Calculated properties

With GGA-PBEsol, we obtain for monoclinic Ni3Sn4 (No. 12) (external pressure of 15 GPa) a volume of 15.8 Å³ per atom. Measurements on Ni3Sn4 (C2/m) at ambient pressure find a volume of 17.86 Å³/atom (diffraction).
Calculations on ilmenite-type lithium metaarsenate (No. 148) with DD-RSH-CAM yield a calculated smallest direct gap of 7.896 eV.
Calculations on monoclinic ordered Ga0.75Al0.25Sb0.75As0.25 (No. 8) with HSE06 yield a formation energy of -0.30 eV per atom.
Calculations on orthorhombic ordered Ba0.5Sr0.5O2 (No. 38) with PBE0-1/3 yield a calculated band gap of 5.68 eV.
With r²SCAN, we obtain for trigonal YScCu2Ga2 (No. 164) (external pressure of 3 GPa) a volume of 17.2 Å³ per atom.
Calculations on Ir3In2Al (P4/mmm) (+3.6% biaxial strain in the (001) plane, other dimensions held) with r²SCAN yield a lowest optical phonon at the zone centre (negative if imaginary) of 47.56 cm⁻¹.
Calculations on hexagonal CuZn2Ga (No. 194) with r²SCAN+SOC yield a formation energy of -0.01 eV per atom.
Calculations on hexagonal CaRh3Ga2 (No. 191) with HISS+SOC (remark: without LO-TO splitting) yield a highest zone-center phonon frequency of 292 cm⁻¹.
With LDA, we obtain for cubic Ni2AuSn (No. 225) a density of states within about 0.2 eV of the Fermi level of 0.500 states/eV per atom, a mean Fermi velocity of 6.955 10⁵ m/s, a shear modulus (Hill average) of 30.30 GPa, a Young's modulus (Hill average) of 86.34 GPa, an elastic constant C11 of 199.4 GPa and an elastic constant C12 of 186.7 GPa.
Calculations on rhombohedral Y2LuAlS6 (No. 146) (cell parameters taken from Y2ScAlS6) with optB88-vdW yield a calculated band gap of 2.18 eV.
Calculations on Mn3SnGe2 (P6/mmm) with PBEsol+SOC yield a calculated band gap of 0.00 eV.
Calculations on cubic TaCu2Al (No. 225) with PET-OMat-S (machine-learned potential) yield a bulk modulus of 158 GPa.
Calculations on trigonal CsLiSnBr6 (No. 149) with PBEsol+D3(BJ) (remark: doubtful) yield a hole mass (harmonic mean over directions) of 1.593 m_e.
Calculations on Cu2HgIn2SeS4 (Cm) with GGA-PBEsol yield a volume of 22.3 Å³ per atom.
With r²SCAN, we obtain for tetragonal Sc2SbSe (No. 123) a volume of 23.2 Å³ per atom.
With HSE06, we obtain for MgPb2HgTe4 (P2/m) a calculated band gap of 0.00 eV.
Calculations on lonsdaleite silicon ((10-10) in-plane biaxial strain of -3%) with HSE06 (remark: doubtful: the step to a band edge, which was taken from another method's bands, may not hold here) yield a calculated band gap of 0.39 eV. Experiment gives unstrained Si (4-layer polytype, P63/mmc) a band gap of 1.2 eV (optical transmission).
Calculations on orthorhombic Lu2Sc2S3O4 (No. 38) with MACE-MPA-0+D3(BJ) (machine-learned potential) yield a formation energy of -3.03 eV per atom.
With HSE06, we obtain for orthorhombic AgCNSe (No. 58) (cell parameters taken from AgCNS) a calculated smallest direct gap of 3.111 eV.
With r²SCAN, we obtain for trigonal SnSiC (No. 164) (+3% uniaxial deformation along [1-100], cell otherwise fixed) a lowest optical phonon at the zone centre (negative if imaginary) of 77.81 cm⁻¹.
Calculations on orthorhombic BiN2F5 (No. 71) (shear strain of +1.2% between the [010] and [100] directions) with r²SCAN+D3(BJ) (remark: doubtful: the differences between the cells may be largely numerical noise or rounding; without LO-TO splitting) yield a highest zone-center phonon frequency of 2418 cm⁻¹.
With HSE06, we obtain for Zr2CO (R-3m) a bulk modulus of 214 GPa.
Calculations on double perovskite LiLa2NbO6 ((001) in-plane biaxial strain of +1%) with GGA-PBEsol yield a static dielectric constant of 36.0.
With rev-vdW-DF2, we obtain for Nb4CuAg (P4mm) a density of states within about 0.4 eV of the Fermi level of 0.818 states/eV per atom.